monoclinic ordered PdSi0.25Ge0.75 (Pm, monoclinic) | DFT-PBEsol | volume 15.5 Å³/atom
orthorhombic Al1 Co1 Pt1 Ti1 (Pmmm, orthorhombic) | DFT-r2SCAN | volume 13.7 Å³/atom
orthorhombic S1 Se2 Sn4 Te1 (Pmmm, orthorhombic) | DFT-r2SCAN | volume 27.8 Å³/atom
tetragonal Bi1 Li2 S4 Sb1 (P4/mmm, tetragonal), superlattice with a 1 + 1 repeat | DFT-PBE | volume 21.1 Å³/atom
TiNbRu4Al2 (P4/mmm), 2 + 2 superlattice | DFT-PBE | volume 14.5 Å³/atom
tetragonal Co1 Fe2 Mn2 Ni1 (P4mm, tetragonal), superlattice with a 1 + 1 repeat | MEAM (force field) | volume 11.7 Å³/atom
orthorhombic ordered Mo0.5W0.5B4 (Pmmm, orthorhombic), superlattice with a 1 + 1 repeat | DFT-PBEsol | volume 8.4 Å³/atom
PdPtAs4 (P-1), 1 + 1 superlattice | MACE-MPA-0 (machine-learned potential) | volume 20.4 Å³/atom
hexagonal Hf1 N1 (P63/mmc, hexagonal) | DFT-PBE | volume 11.7 Å³/atom [experiment: Hf1 N1 (Fm-3m): volume = 11.53 Å³/atom (diffraction)]
TiMoSe4 (P-6m2) | GFN1-xTB (tight binding) (remark: doubtful: it relaxed to a cell whose proportions differ from the given one's by over 8%) | volume 19.8 Å³/atom
CaMgCd2Cl8 (P2/m), 1 + 1 superlattice | PBE+D3 | volume 25.2 Å³/atom
monoclinic Ge1 Ni1 Pd1 Si1 (Pm, monoclinic) | r²SCAN+rVV10 | volume 13.9 Å³/atom
tetragonal O6 Ru1 Sr2 Ti1 (P4/mmm, tetragonal) | DFT-PBE | volume 12.3 Å³/atom
triclinic Al2 Ga2 S3 Se3 (P1, triclinic), superlattice with a 1 + 1 repeat | PET-OMat-S (machine-learned potential) | volume 24.5 Å³/atom
rhombohedral Ag1 Li1 (R-3m, rhombohedral), superlattice with a 2 + 2 repeat | PET-OMat-S (machine-learned potential) | volume 17.4 Å³/atom [experiment: Ag1 Li1 (Pm-3m): volume = 15.90 Å³/atom (diffraction)]
monoclinic Ge3 S1 Se2 Sn1 Te1 (Pm, monoclinic), superlattice with a 3 + 3 repeat | rev-vdW-DF2 | volume 25.1 Å³/atom
trigonal C1 N1 Ta1 W1 (P3m1, trigonal), superlattice with a 2 + 2 repeat | DFT (LDA) | volume 12.5 Å³/atom
cubic Mg1 Nb3 (Pm-3n, cubic) | DFT-PBEsol | volume 17.8 Å³/atom
CuPt (P4/mmm), 3 + 3 superlattice | DFT-PBE | volume 13.8 Å³/atom
rhombohedral B2 P1 Sb1 (R3m, rhombohedral) | PET-OMAD-S (machine-learned potential) | volume 14.6 Å³/atom
trigonal N3 Sc2 Y1 (P-3m1, trigonal) | MACE-MPA-0 (machine-learned potential) | volume 12.6 Å³/atom
IrPt (R-3m), 1 + 1 superlattice | DFT-PBEsol | volume 14.5 Å³/atom
trigonal Ga1 Li1 Se2 (P-3m1, trigonal) | PET-OMAD-S+D3(BJ) (machine-learned potential) | volume 18.0 Å³/atom [experiment: Ga1 Li1 Se2 (Pna21): volume = 22.98 Å³/atom (diffraction)]
monoclinic Hf1 O8 Sn2 Zr1 (P21, monoclinic), superlattice with a 2 + 2 repeat | SevenNet-0 (machine-learned potential) | volume 12.9 Å³/atom